Calculated properties

## 4H-tin(IV) sulfide, atomically thin sheet, 2 ML
r²SCAN+rVV10 results
valence band maximum below the vacuum level: 7.04 eV
lab value: SnS2 (P-3m1): ionisation energy = 6.54 eV

## ordered Sn$_{0.5}$Ge$_{0.5}$ in P3m1, trigonal, In$_\text{Sn}$ (site 2 of 3), 1 in every 12 substituted
DFT-PBEsol results
a: 4.289 Å
c-axis length: 10.78 Å
⟨d$_{NN}$⟩ (dopant site, 4-fold coordination): 2.713 Å
atomic volume change ΔΩ/Ω$_{0}$: -0.626 %

## C15 ZrMn$_{2}$ in Fd-3m, cubic, neutral Zr$_\text{Mn}$, 24-atom simulation cell
DFT-PBEsol results
D(E) averaged from about 0.4 eV below to about 0.4 eV above E$_{F}$: 1.220 states/eV per atom
electron spin polarization in an energy window around E$_{F}$: 16.60 %
net spin magnetic moment per cell: 7.6 μB
maximum atom-resolved spin moment: 0.796 μB

## L10 AuCu in P4/mmm
DFT-PBEsol results
c-axis length: 3.550 Å
lab value: a = 2.8, c = 3.67 Å (X-ray diffraction)

## trigonal Te in P3121, (0001) surface, 13.9 Å film
PBE+D3(BJ) results
calculated band-gap energy: 0.00 eV
lab value: bulk Te (P3121): band gap = 0.34 eV (direct)

## MgZn2O3 in P-3m1, neutral Zn vacancy, under +3% of biaxial strain in the (0001) plane ({111} on the underlying cubic axes), 24-atom cell, from the pure elements
DFT-PBEsol results
defect formation energy: 4.70 eV

## B2 CoFe(110) surface, 11.9-Å-thick slab
DFT-PBEsol results
E$_{surf}$: 2.65 J/m²

## magnesium indium selenide in R-3m, rhombohedral, Ag$_\text{Mg}$, 1 in every 4 substituted
rev-vdW-DF2 results
a: 4.096 Å
c-axis length: 39.95 Å
⟨d$_{NN}$⟩ (dopant site, 6-fold coordination): 2.745 Å
atomic volume change ΔΩ/Ω$_{0}$: 0.134 %

## Fe3 Mn1 Ni4 in I4/mmm, tetragonal, Cr$_\text{Fe}$ (next to 4 Fe and 8 Ni), 16.7% Cr doping
DFT-PBE results
remark: doubtful
a: 5.023 Å
c-axis length: 7.211 Å
⟨d$_{NN}$⟩ (dopant site, 12-fold coordination): 2.518 Å
atomic volume change ΔΩ/Ω$_{0}$: -0.962 %

## Cd1 Hg3 Pb2 Se2 Te4 in Cm, monoclinic
LAK results
remark: doubtful: it includes the strain energy of another functional's geometry
E$_{f}$: -0.26 eV atom⁻¹

## dhcp Al in P63/mmc, (0001) surface, 16.5 Å film
DFT-PBEsol results
work function φ: 4.16 eV
lab value: Al (Fm-3m): work function = 4.24 eV (298 K, contact potential difference)

## Y2Hf2O7 in C2/m
DFT-PBEsol results
calculated band-gap energy: 4.33 eV

## Pb1 Se2 Sn1 Te1 in R3m, rhombohedral, atomically thin sheet, 2 ML
DFT (LDA) results
D(E) averaged from about 0.2 eV below to about 0.2 eV above E$_{F}$: 0.378 states/eV per atom

## Mo1 Se4 Ta1 in Cm, monoclinic
DFT (LDA) results
E$_{f}$: -0.75 eV atom⁻¹

## As1 Sr1(10-10) surface in P-62m, hexagonal, 7.1-Å-thick slab
DFT-PBE results
remark: doubtful: it includes the strain energy of another functional's geometry
E$_{surf}$: 0.92 J/m²

## Mo1 Na4 O8 W1 in F-43m, cubic
PET-MAD-S 1.6 (machine-learned potential) results
incompressibility: 58 GPa

## ordered Sc$_{0.5}$Al$_{0.5}$N(010) surface in C2/m, monoclinic, 7.6-Å-thick slab
PET-OMAD-S (machine-learned potential) results
E$_{surf}$: 2.87 J/m²

## C2 Sb1 V1 in R3m, rhombohedral
PBE+D3(BJ) results
E$_{f}$: 0.78 eV atom⁻¹

## Al1 Ga1 O3 in R3, rhombohedral
DFT (LDA) results
volume per atom: 9.3 Å³ per atom

## germania in P4$_{3}$2$_{1}$2, tetragonal
DFT-r2SCAN results
calculated band-gap energy: 3.87 eV
lab value: GeO2 (rutile, P42/mnm): band gap = 4.68 eV

## θ-aluminum oxide(100) surface in C2/m, monoclinic, 17.4-Å-thick slab
DFT-PBEsol results
CBM depth below vacuum: 2.74 eV
lab value: Al2O3 (phase not stated): electron affinity = 1 eV

## Ag1 Ti2 Zn1 in P4/mmm, tetragonal
DFT-PBE results
net magnetization: 0.33 μ_B/atom

## Al3PAsSb in P3m1, (11-20) surface, 8.2 Å film
DFT-PBE results
CBM depth below vacuum: 4.21 eV

## ordered Mg$_{0.25}$Zn$_{0.75}$O in P3m1, trigonal, neutral Va$_\text{O}$ (site 1 of 4), 32-atom simulation cell
HSE06@PBE results
calculated maximum bandgap in the neighbourhood of the Fermi energy: 2.664 eV
calculated occupied-unoccupied gap: 2.664 eV
lab value: Mg0.25Zn0.75O (alloy, P63mc): band gap = 3.83 eV (film, optical absorption)